[G0W0 with spin-orbit coupling] InAsSe3 (Cmc2_1): calculated band gap = 1.03 eV
[hybrid DFT (HSE06)] LaSiTe3 (P21/c): calculated band gap = 2.03 eV
[DFT (r2SCAN)] Ti6ON5 (131) surface (C2/m): surface energy = 1.46 J/m2
[r2SCAN+U] CoAgF5 (C2/c): calculated least direct gap = 1.13 eV
[DFT (r2SCAN)] PtBaI6 (R-3): volume = 41.6 Å³/atom
[DFT (r2SCAN)] Mn6FeGaN2 (Fm-3m): largest atomic moment = 3.03 μB, magnetisation = 0.00 T, size of the spin polarisation at Fermi level = 0.00 %, lead of parallel spins over the best other order = -10 meV per magnetic atom
[DFT (r2SCAN)] AlFe2Tb (P-3m1) (remark: 4f moments left out): net moment = 1.08 μB/atom
[DFT (r2SCAN)] Co2FeMn (111) surface (P4/mmm): work function = 4.72 eV
[DFT (r2SCAN)] CoMn2 (I4/mmm): volume = 12.6 Å³/atom
[r2SCAN+Gutzwiller] Ni7Ba3B2 (R-3m): mass enhancement by the Gutzwiller approximation = 1.02, electronic heat capacity coefficient γ by the Gutzwiller approximation, per formula unit = 8.9 mJ/(mol K²), root-mean-square local moment along one axis by the Gutzwiller approximation, on the most magnetic site = 0.72 μB
[DFT (r2SCAN)] Na3SbTe3 (P2_13): shear modulus = 8 GPa, Young's modulus = 21 GPa
[DFT (r2SCAN)] hexagonal ZrP (10-10) surface: work function = 4.05 eV
[r2SCAN+U] perovskite GaDyO3: density = 8.51 g/cm³, energy above competing phases = 25 meV/atom
[DFT (r2SCAN)] AlTi2C MAX phase: bulk modulus = 147 GPa; vs lab value: bulk modulus 144 GPa (polycrystal, ultrasonic speeds of sound)
[r2SCAN+rVV10] olivine-type Cd2GeO4 (Pnma): net moment = 0.00 μB/atom
[diffusion Monte Carlo on cohesion (with LDA's fixed nodes, against r2SCAN+rVV10)] orthorhombic BaSi2: correction by diffusion Monte Carlo to the cohesive energy = -0.35 eV per atom
[r2SCAN+rVV10] chalcopyrite GaCuS2: density = 4.46 g/cm³, energy above competing phases = -67 meV/atom, cohesive energy = 4.04 eV/atom; vs lab value: density 4.35 g/cm³ (gallite, calculated from X-ray cell)
[r2SCAN+U] Mn3Ba4O10 (Cmce): energy of formation = -2.61 eV/atom
[DFT (r2SCAN)] Nd2Al3Si (Pmm2) (remark: 4f moments left out): net moment = 0.00 μB/atom
[DFT (r2SCAN)] GaY2Ge2 (Immm): calculated band gap = 0.00 eV
[DFT (r2SCAN)] D019 Mn3Ga (P63/mmc), (0001) surface: work function = 4.32 eV
[DFT (r2SCAN)] SrCo3O6 (C2/m): energy of formation = -1.74 eV/atom
[DFT (r2SCAN)] Ag3La5 (102) surface (I4/mcm): work function = 2.89 eV
[r2SCAN+U] RhTbO3 (Pnma) (remark: 4f levels left out): calculated least direct gap = 1.16 eV